Simulation summary

Calculations on an atomically thin sheet of tungsten molybdenum sulfide (WMoS4) (strained +0.75% along both in-plane axes) with RPBE yield an ionisation energy of 5.6 eV.
Calculations on SnGe in Imm2 with r2SCAN+SOC yield a density of states within about 0.2 eV of the Fermi energy of 0.070 states/eV per atom.
With DFT-PBE, we obtain for ReMoO6 in P4mm a density of states within about 0.2 eV of the Fermi energy of 0.178 states/eV per atom, a polycrystalline shear modulus in the Voigt-Reuss-Hill approximation of 92.26 GPa, a Hill Young's modulus EH of 236.0 GPa, an elastic stiffness coefficient c11 of 344.0 GPa, an elastic stiffness coefficient c12 of 210.4 GPa and an elastic stiffness coefficient c13 of 103.1 GPa.
Calculations on rhombohedral Zn2SeTe in #160 with DFT-PBE yield a mean atomic volume of 27 Å³ per atom.
Calculations on tetragonal barium scandium tantalum oxide (Ba2ScTaO6) in #123 (under biaxial strain of -2.4% in the (001) plane) with HSE06+D3(BJ)-ATM yield a theoretical electronic band gap of 2.4 eV. In the lab, unstrained Ba2ScTaO6 (Fm-3m) shows a band gap of 4.66 eV (powder, diffuse reflectance).
Calculations on rhombohedral titanium nitride (Ti2N) in #166 with DFT-PBEsol yield a formation energy from the elements of -1.6 eV per atom. In the lab, Ti2N (P42/mnm) shows a formation enthalpy of -397.4 kJ/mol (handbook value quoted as experimental).
Calculations on orthorhombic B4PAs2Sb in #25 with DFT-PBE yield a B0 of 127 GPa.
With DFT-PBE, we obtain for orthorhombic tantalum tungsten oxide (TaWO4) in #65 a mean atomic volume of 12 Å³ per atom.
With DFT-PBEsol, we obtain for trigonal Zn4S3Te in #156 a unit-cell parameter a of 3.911 angstrom, a cell length c of 12.86 angstrom, a crystallographic density Dx of 4.731 g/cm3 and an average distance from each atom to its closest neighbor of 2.354 angstrom.
Calculations on monoclinic CaC2-II with DFT-PBEsol yield an energy per atom referenced to the I4/mmm structure of -5.13 meV atom⁻¹.
Calculations on AlBN2 in P-6m2 with r2SCAN+rVV10 yield a theoretical electronic band gap of 2.9 eV.
With GLLB-SC, we obtain for alpha-NaN3 a hole conductivity effective mass (directional harmonic mean) of 2.009 m0.
Calculations on RuFeTe4 in P2/m (+1% uniaxial strain along [010]) with MACE-MPA-0 (machine-learned potential) yield a strain energy Es of 1.062 meV atom⁻¹ and a stress along the uniaxial loading direction (positive for tension) of 1.525 GPa.
With GW (G0W0@PBE), we obtain for rutile GeO2 in #136 a theoretical electronic band gap of 3.1 eV. As measured, GeO2 (P42/mnm) has a band gap of 4.68 eV (rutile).
Calculations on rhombohedral copper chromium sulfide (CuCrS2) in #160 with DFT (LDA) yield a lowest optical-branch frequency at the BZ center (negative for an imaginary mode) of 97.28 cm⁻¹.
Calculations on hexagonal hafnium niobium nitride (HfNb3N4) in #187 with MACE-MPA-0 (machine-learned potential) yield a mean atomic volume of 11 Å³ per atom.
With PBE+U, we obtain for orthorhombic sodium yttrium manganese oxide (NaYMn2O6) in #31 a mean atomic volume of 11 Å³ per atom.
With DFT-PBEsol, we obtain for trigonal cadmium mercury sulfide (CdHgS2) in #156 (-1% axial strain in the [0001] direction) a mean lateral strain ε_lat of 0.323 %.
Calculations on hexagonal Ru-Co-Zn compound Ru2Co3Zn5 in #187 with DFT-PBE yield a crystallographic density Dx of 8.877 g/cm3, an average distance from each atom to its closest neighbor of 2.573 angstrom, a unit-cell parameter a of 2.671 angstrom, a cell length c of 21.38 angstrom and an average of the 12 shortest interatomic distances from the Zn site of 2.704 angstrom.
Calculations on In5P4As in R3m with PET-MAD-S 1.6 (machine-learned potential) yield a B0 of 63 GPa.
With DFT (LDA), we obtain for NiSi2 in Fm-3m (-1.6% biaxial strain in the (110) plane) (remark: doubtful) an average in-plane stress (tensile positive) of -4.286 GPa.
With DFT-PBEsol, we obtain for orthorhombic molybdenum tungsten oxide (MoWO5) in #38 a density of states within about 0.2 eV of the Fermi energy of 0.318 states/eV per atom.
Calculations on Au2Ga2S3Se in P3m1 with PBE+D3(BJ) yield a formation energy from the elements of -0.2 eV per atom.
Calculations on monoclinic lithium hafnium tungsten oxide (Li2HfWO6) in #5 with HSE06@PBE yield a theoretical electronic band gap of 5.3 eV.